Calculated properties

compound & space group & system & theory & remark & result & experiment \\
\hline
SnSi4C5 & P3m1 & - & HSE06@PBE & - & calculated band gap 1.72 eV & - \\
Mo$_{12}$Pt$_2$AgAl & P2/m, no. 10 & - & MACE-MPA-0 (machine-learned potential) & - & shear modulus (Hill average) 76.86 GPa; Young's modulus (Hill average) 210.4 GPa; Poisson's ratio (Hill average) 0.369; longitudinal speed of sound in a polycrystal 5.788 km/s; transverse speed of sound in a polycrystal 2.638 km/s; elastic Debye temperature 353.1 K & - \\
ordered Sn$_{1.5}$Si$_{1.5}$P$_4$ & P$\bar{6}$, no. 174 & under an applied pressure of 1 GPa & DFT (PBEsol) & - & change in volume -1.766 % & - \\
HfPtSi & F$\bar{4}$3m, no. 216 & - & DFT-LDA & - & lowest optical phonon at the zone centre (negative if imaginary) 189.3 cm⁻¹ & - \\
Ca$_2$SiN$_2$Cl$_2$ & C2/m, no. 12 & under an applied pressure of 2 GPa & PET-MAD-S 1.6 (machine-learned potential) & - & volume 19.2 Å³ per atom & - \\
ordered Ge$_{0.7}$Si$_{0.3}$ & R3m, no. 160 & -2% strain applied along the [11$\bar{2}$0] axis & DFT (PBEsol) & doubtful: the gap is so narrow that the bands may be crossed or inverted & calculated smallest direct gap 0.277 eV & - \\
Zr$_3$W$_3$Zn$_4$ & Amm2, no. 38 & - & PET-OMAD-S (machine-learned potential) & - & lowest optical phonon at the zone centre (negative if imaginary) -26.42 cm⁻¹ & - \\
Pb$_2$CrMoTe$_6$ & - & nanosheet & DFT (PBE) & - & mean distance to the nearest neighbour 2.801 Å; height between the outermost atoms 3.586 Å; lattice constant a 7.045 Å; mean distance from the Pb site to its 4 nearest neighbours 3.167 Å & - \\
Zr$_2$CS$_2$ & I4/mmm, no. 139 & - & optB88-vdW & doubtful: it includes the strain energy of another functional's geometry & energy of formation -1.02 eV per atom & - \\
MnFe2Pt2Co7 & Pmm2 & - & DFT (PBE) & - & energy of formation -0.05 eV per atom & - \\
Ga2InN3 & R3 & - & r2SCAN meta-GGA & - & density 6.423 g/cm³; mean distance to the nearest neighbour 1.980 Å; lattice constant a 5.732 Å; lattice constant c 16.15 Å; mean distance from the In site to its 4 nearest neighbours 2.124 Å & - \\
Nb$_2$Mo$_2$S$_5$Se$_3$ & P3m1, no. 156 & (0001)-plane biaxial strain: +0.8% & PBE+D3(BJ) & - & volume 19.1 Å³ per atom & - \\
SnGeSi2O8 & Imm2 & +1% uniaxial strain along [010] & PET-MAD-S 1.6 (machine-learned potential) & - & volume 9.3 Å³ per atom & - \\
Cd$_2$MgZnS$_4$ & P222$_1$, no. 17 & - & MACE-MPA-0 (machine-learned potential) & - & bulk modulus 56 GPa & - \\
W4Se5Te3 & P3m1 & - & RPBE & - & hole mass (harmonic mean over directions) 0.944 m_e & - \\
ordered TaGe$_{0.5}$Sn$_{0.5}$ & P3m1, no. 156 & - & revTPSS & - & density of states within about 0.2 eV of the Fermi level 1.317 states/eV per atom; mean Fermi velocity 3.193 10⁵ m/s & - \\
PtO$_2$ & - & nanosheet & HSE06@PBE & - & electron affinity 4.76 eV & - \\
ordered Cd$_{0.5}$Zn$_{0.5}$Se & R3m, no. 160 & (0001)-plane biaxial strain: +3% & PW91 & without LO-TO splitting & top optical phonon 204 cm⁻¹ & - \\
TiTa & Cmmm, no. 65 & - & r2SCAN meta-GGA & - & density of states at the Fermi level 1.678 states/eV per atom; mean Fermi velocity 3.675 10⁵ m/s; energy relative to the P3m1 structure -84.62 meV/atom & - \\
W$_2$MoO$_9$ & Cmmm, no. 65 & +3% strain applied along the [001] axis & DFT (PBE) & - & longest distance from O to its first shell of neighbours 1.972 Å; mean transverse strain -0.197 % & - \\
Ag$_3$CuSn$_4$ & P$\bar{3}$m1, no. 164 & - & DFT (PBEsol) & - & calculated band gap 0.00 eV & - \\
Ag$_4$Ga$_4$SSe$_7$ & P3m1, no. 156 & under an applied pressure of 2 GPa & rev-vdW-DF2 & - & density 5.700 g/cm³; mean distance to the nearest neighbour 2.484 Å; mean distance from the Ag site to its first shell of neighbours 2.497 Å & - \\
HfSi$_5$N$_8$ & R$\bar{3}$m, no. 166 & - & GFN1-xTB (tight binding) & - & bulk modulus 223 GPa & - \\
3C-AlN & - & -2% strain applied along the [001] axis & r2SCAN meta-GGA & - & volume 10.4 Å³ per atom & unstrained AlN (P63mc): volume 10.43 Å³/atom (diffraction) \\